Computed values

According to PET-OMAD-S+D3(BJ) (machine-learned potential), orthorhombic Bi2O5Si (Cmc21) has a cell volume per atom of 13.4 Å³ per atom.
At the MACE-MPA-0 (machine-learned potential) level, Hg3MgSe3Te (P3m1) shows a formation energy of -0.45 eV atom⁻¹.
According to AM05, AlRu2Sc3 (P4/mmm) has a cell volume per atom of 17.0 Å³ per atom.
At the GGA-PBEsol level, CaCl3PZn2 (Pm) shows a G_H of 10.83 GPa, a Hill Young's modulus E_H of 28.88 GPa, a Poisson's ratio (Voigt–Reuss–Hill average) of 0.334, a polycrystalline longitudinal elastic wave velocity v_l of 3.780 km/s and a polycrystalline transverse sound velocity of 1.890 km/s.
At the PET-OMAD-S+D3(BJ) (machine-learned potential) level, CdHg2MgSe4 (I-42m) (+0.8% [100] uniaxial strain) shows an E(ε) − E(0) of 0.122 meV atom⁻¹ and a uniaxial tensile stress (negative in compression) of 0.172 GPa.
At the GGA-PBEsol level, ReFePd (P3m1) (on the lattice of ReFeNi) shows a mean NN distance of 2.464 Å and an average distance from the Pd site to its 12 nearest neighbors of 2.612 Å.
According to r²SCAN, Cu2GeMgTe4 (I-42m) has a G_H of 21.78 GPa, a Hill Young's modulus E_H of 57.41 GPa, an elastic stiffness coefficient c11 of 72.35 GPa, an elastic stiffness coefficient c12 of 45.17 GPa and an elastic stiffness coefficient c13 of 42.74 GPa.
Experiment gives unstrained In (I4/mmm) a plasma energy of 10.9 eV (unrestricted Drude plus two-Lorentz fit). At the BLYP level, In (I4/mmm) (+1% [001] uniaxial strain) shows a density of states within about 0.2 eV of the Fermi energy of 0.557 states/eV per atom, an average band velocity magnitude at E_F of 11.71 10⁵ m/s, an intraband plasma frequency ω_p (isotropic average) of 8.521 eV, a basal-plane Drude plasma energy ħω_p of 8.590 eV, an intraband plasma energy for polarisation parallel to the c axis of 8.382 eV and a mean ρ_0 × λ over crystal directions of 8.934 10⁻¹⁶ Ω m².
According to DD-PBE0, CsNaS (P4/nmm) has a calculated minimum vertical band gap of 4.293 eV.
According to BEEF-vdW, MgRh3Sr2 (R-3m) (remark: doubtful: the average over energy may be far from the value at the Fermi level itself, and can even change the other way) has a density of states within about 0.4 eV of the Fermi energy of 0.972 states/eV per atom.
Measurements on Ge2Sc (Cmcm) find a band gap of 0 eV (a metal, no gap). According to LDA (VWN), Ge2Sc (Cmcm) has a calculated energy gap of 0.00 eV.
At the DFT-LDA level, BaO6PbW (P312) shows a calculated energy gap of 1.33 eV.
According to HSE, CaPdF6 (Fm-3m) has a calculated minimum vertical band gap of 4.340 eV.
At the HSE12s level, MoP2 (Cmc21) shows a density of states within about 0.2 eV of the Fermi energy of 0.118 states/eV per atom.
At the MS2 level, rock salt OTa shows a formation energy of -0.95 eV atom⁻¹.
At the r²SCAN level, Sr2Sc2O5 (C2/m) (on the lattice of Ba2Sc2O5) shows a lowest Γ-point phonon frequency excluding acoustic modes (imaginary reported as negative) of 59.04 1/cm, an average ε_∞ of 3.568 and a long-wavelength index of refraction (isotropic average) of 1.889.
At the PBEsol+SOC level, Ni2RhSc (P4/mmm) shows a net magnetic moment μ of 0.19 μ_B/atom.
According to r2SCAN+D3(BJ), LaPt2Zn2 (Fmmm) has a density of states within about 0.4 eV of the Fermi energy of 0.438 states/eV per atom.
At the N12 level, Al2In2AsBi3 (Pmm2) shows a cell volume per atom of 32.4 Å³ per atom.
At the r2SCAN-L level, OsPdSb (F-43m) shows a density of states within about 0.2 eV of the Fermi energy of 0.552 states/eV per atom and an average band velocity magnitude at E_F of 6.102 10⁵ m/s.
Experiment gives SrFeO3 (Pm-3m) an ordered moment of 2.7 μB (cubic perovskite, for Fe, spiral order, near-stoichiometric oxygen). At the r²SCAN level, cubic perovskite SrFeO3 (Pm-3m) shows a density of states within about 0.4 eV of the Fermi energy of 0.162 states/eV per atom, a spin polarization near the Fermi level of 11.49 % and a highest spin moment of any atom of 3.309 Bohr magnetons.
In the lab, NbO (Pm-3m) shows a band gap of 0 eV (a metal, no gap). At the LAK level, NbO (Pm-3m) shows a calculated energy gap of 0.00 eV.
At the GGA-PBEsol level, N3Nb2Ti (P63mc) shows a bulk modulus K of 227 GPa.
At the vdW-DF-C09 level, ZrS2 (R-3m) (at 1 GPa) shows a cell volume per atom of 21.8 Å³ per atom.